Calculated properties

Experiment gives InN (F-43m) a highest zone-centre phonon of 457 cm⁻¹ (film, Raman scattering). With DFT (LDA), we obtain for zinc blende indium nitride (at 2.5 GPa) (remark: without LO-TO splitting) a top zone-centre optical mode of 481 cm⁻¹. With DFT (r2SCAN), we obtain for monoclinic Tl2HSBr (space group P2_1/m, #11) ([100] axis strained uniaxially by +1%) (remark: without LO-TO splitting) a top zone-centre optical mode of 2622 cm⁻¹.